{"compound": "LiBeAs", "space_group": "P4/nmm, no. 129", "system": "uniaxial strain ε = +2% along [100]", "method": "GLLB-SC", "hole effective mass mh* harmonically averaged over directions [mₑ]": 0.322}
{"compound": "FeSi-type RuSi", "space_group": "P2_13, no. 198", "system": "(001)-plane biaxial strain: -0.75%", "method": "GGA-PBEsol", "lowest zone-center optical phonon frequency (negative if imaginary) [cm^-1]": 163.3}
{"compound": "Cs3AlO3", "space_group": "P2_1/c, no. 14", "system": "under +4.5% shear between [100] and [010]", "method": "HSE06@PBE", "calculated VBM–CBM gap [eV]": 4.1}
{"compound": "BiSeCl", "space_group": "Pnma, no. 62", "system": "under +1.12% shear between [010] and [001]", "method": "HSE06@PBE", "calculated lowest direct bandgap [eV]": 2.418}
{"compound": "ZnSiO3", "space_group": "R32, no. 155", "system": "uniaxial strain ε = -3% along [0001]", "method": "GGA-PBEsol", "a-axis lattice constant [Å]": 4.948, "c-axis lattice parameter [Å]": 12.39, "theoretical density [g/cm³]": 5.366, "average nearest-neighbor distance [Å]": 1.830, "min. Si–1NN distance [Å]": 1.782, "maximum first-shell bond length around silicon [Å]": 1.833, "experimental value": "unstrained ZnSiO3 (ilmenite, R-3): density = 5.253 g/cm³ (X-ray density, powder X-ray diffraction)"}
{"compound": "Ti8Mo4CN3", "space_group": "P-3m1, no. 164", "method": "GGA-PBEsol", "mean atomic volume [Å³ per atom]": 13}
{"compound": "Ta3VO10", "space_group": "Pm, no. 6", "system": "under an applied pressure of 5 GPa", "method": "r²SCANh", "calculated VBM–CBM gap [eV]": 2.6}
{"compound": "ordered Sn0.25Ge0.25Si0.5O2", "space_group": "C2, no. 5", "system": "uniaxial strain ε = -2% along [100]", "method": "SevenNet-l3i5 (machine-learned potential)", "mean atomic volume [Å³ per atom]": 16}
{"compound": "B6N5Sb", "space_group": "R32, no. 155", "method": "GFN1-xTB (tight binding)", "remark": "doubtful: it relaxed to a cell whose proportions differ from the given one's by over 8%; without LO-TO splitting", "highest Γ-point phonon frequency [cm^-1]": 1375}
{"compound": "SrCaTa2O6", "space_group": "I-42m", "method": "r²SCAN", "remark": "doubtful: it includes the strain energy of another functional's geometry", "ΔEf [eV/atom]": -3.1}
{"compound": "rock-salt TiC", "space_group": "Fm-3m", "method": "PW91", "DOS within ~0.2 eV of EF [states/eV per atom]": 0.148}
{"compound": "Si3GeSn2", "space_group": "Cm", "system": "-2.25% uniaxial strain along [001], other dimensions held", "method": "PBE+D3(BJ)", "calculated VBM–CBM gap [eV]": 0.0}
{"compound": "CaSn2ZnO4", "space_group": "I4mm, no. 107", "system": "(001)-plane biaxial strain: -1%", "method": "PET-OMAD-S+D3(BJ) (machine-learned potential)", "mean atomic volume [Å³ per atom]": 17}
{"compound": "GeO2", "space_group": "P41212", "method": "PET-MAD-S 1.6 (machine-learned potential)", "mean atomic volume [Å³ per atom]": 15, "experimental value": "GeO2 (P42/mnm): volume = 9.26 Å³/atom (diffraction)"}
{"compound": "YPtSb", "space_group": "F-43m, no. 216", "method": "DFT-LDA", "mean atomic volume [Å³ per atom]": 23, "experimental value": "volume = 23.05 Å³/atom (diffraction)"}
{"compound": "trirutile MgTa2O6", "system": "uniaxial strain ε = +0.8% along [001]", "method": "SevenNet-0 (machine-learned potential)", "strain energy Es [meV per atom]": 0.593, "σ (uniaxial, tension positive) [GPa]": 2.022}